{"compound": "Li3Fr2Cl5", "space_group": "C2/m, No. 12", "method": "HSE", "theoretical density [g/cm^3]": 3.796, "average nearest-neighbor distance [Å]": 2.610, "unit-cell edge length a [Å]": 15.34, "lattice parameter b [Å]": 4.195, "cell length c [Å]": 9.598, "∠(a, c) of the conventional cell [degrees]": 114.2}
{"compound": "YK3I6", "space_group": "R-3, No. 148", "method": "HSE", "theoretical density [g/cm^3]": 3.295, "average nearest-neighbor distance [Å]": 3.189, "unit-cell edge length a [Å]": 8.883, "cell length c [Å]": 21.41, "avg. distance from K to its 6 NNs [Å]": 3.589}
{"compound": "Sr2TlTaO6", "space_group": "C2/m", "method": "GGA-PBEsol", "theoretical density [g/cm^3]": 7.812, "average nearest-neighbor distance [Å]": 2.109, "unit-cell edge length a [Å]": 10.01, "lattice parameter b [Å]": 5.804, "cell length c [Å]": 5.861, "∠(a, c) of the conventional cell [degrees]": 124.9}
{"compound": "GaSbS2", "space_group": "P2/c, No. 13", "method": "r²SCAN", "theoretical density [g/cm^3]": 4.861, "average nearest-neighbor distance [Å]": 2.490, "unit-cell edge length a [Å]": 8.322, "lattice parameter b [Å]": 3.525, "cell length c [Å]": 6.133, "∠(a, c) of the conventional cell [degrees]": 103.9}
{"compound": "Rh4Zr4ZnMg3", "space_group": "I4mm, No. 107", "method": "r²SCAN", "theoretical density [g/cm^3]": 7.210, "average nearest-neighbor distance [Å]": 2.753, "unit-cell edge length a [Å]": 4.625, "cell length c [Å]": 19.70, "avg. distance from Mg to its 14 NNs [Å]": 2.998, "avg. distance from Zn to its 14 NNs [Å]": 2.986}
{"compound": "EuSi2 (europium disilicide)", "space_group": "P6/mmm, No. 191", "method": "GGA-PBEsol", "remark": "not the ground state", "theoretical density [g/cm^3]": 5.951, "average nearest-neighbor distance [Å]": 2.596, "unit-cell edge length a [Å]": 4.055, "cell length c [Å]": 4.077, "average nearest-neighbor distance at the 12-coordinate Eu site [Å]": 3.105, "measured": "a = 4.052, c = 4.482 Å (diffraction); EuSi2 (tetragonal, I41/amd): density 5.5 g/cm³ (theoretical density)"}
{"compound": "TaZnPtNi", "space_group": "I-4m2", "method": "r²SCAN", "theoretical density [g/cm^3]": 14.66, "average nearest-neighbor distance [Å]": 2.678, "unit-cell edge length a [Å]": 3.787, "cell length c [Å]": 7.896, "average nearest-neighbor distance at the 12-coordinate Zn site [Å]": 2.716}
{"compound": "AgNb", "space_group": "P4/nmm, No. 129", "method": "r²SCAN", "theoretical density [g/cm^3]": 9.478, "average nearest-neighbor distance [Å]": 2.788, "unit-cell edge length a [Å]": 2.788, "cell length c [Å]": 9.049, "average nearest-neighbor distance at the 12-coordinate Nb site [Å]": 2.941}
{"compound": "Ni3BaO4", "space_group": "Cmmm, No. 65", "method": "r²SCAN", "theoretical density [g/cm^3]": 5.357, "average nearest-neighbor distance [Å]": 1.973, "unit-cell edge length a [Å]": 5.360, "lattice parameter b [Å]": 10.82, "cell length c [Å]": 4.036, "average nearest-neighbor distance at the 4-coordinate Ni site [Å]": 1.874}
{"compound": "HfAu", "space_group": "P4/nmm", "method": "GGA-PBEsol", "theoretical density [g/cm^3]": 16.55, "average nearest-neighbor distance [Å]": 2.827, "unit-cell edge length a [Å]": 3.466, "cell length c [Å]": 6.274, "average nearest-neighbor distance at the 14-coordinate Hf site [Å]": 3.125, "measured": "a = 3.46 Å (TiCu type (B11))"}
{"compound": "CaBa2Te3", "space_group": "P-3m1, No. 164", "method": "r²SCAN", "theoretical density [g/cm^3]": 4.828, "average nearest-neighbor distance [Å]": 3.386, "unit-cell edge length a [Å]": 4.830, "cell length c [Å]": 11.88, "average nearest-neighbor distance at the 6-coordinate Te site [Å]": 3.423}
{"compound": "SnCd4Se5", "space_group": "Imm2, No. 44", "method": "HSE", "theoretical density [g/cm^3]": 5.213, "average nearest-neighbor distance [Å]": 2.682, "unit-cell edge length a [Å]": 4.361, "lattice parameter b [Å]": 22.70, "cell length c [Å]": 6.199, "average nearest-neighbor distance at the 4-coordinate Se site [Å]": 2.717}
{"compound": "CuCd2", "space_group": "P4/mmm, No. 123", "method": "r²SCAN", "theoretical density [g/cm^3]": 9.132, "average nearest-neighbor distance [Å]": 2.789, "unit-cell edge length a [Å]": 3.128, "cell length c [Å]": 10.72, "average nearest-neighbor distance at the 12-coordinate Cd site [Å]": 2.981}
{"compound": "KNa4I5", "space_group": "R-3m", "method": "HSE", "theoretical density [g/cm^3]": 3.509, "average nearest-neighbor distance [Å]": 3.286, "unit-cell edge length a [Å]": 4.668, "cell length c [Å]": 57.60, "average nearest-neighbor distance at the 6-coordinate I site [Å]": 3.311}
{"compound": "NiSn", "space_group": "Pm-3m", "method": "r²SCAN", "theoretical density [g/cm^3]": 9.294, "average nearest-neighbor distance [Å]": 2.741, "unit-cell edge length a [Å]": 3.165, "average nearest-neighbor distance at the 8-coordinate Sn site [Å]": 2.741}
{"compound": "ZrK2Cl2I4", "space_group": "C2/m, No. 12", "method": "r²SCAN", "theoretical density [g/cm^3]": 3.638, "average nearest-neighbor distance [Å]": 2.818, "unit-cell edge length a [Å]": 13.01, "lattice parameter b [Å]": 8.208, "cell length c [Å]": 8.138, "∠(a, c) of the conventional cell [degrees]": 128.2}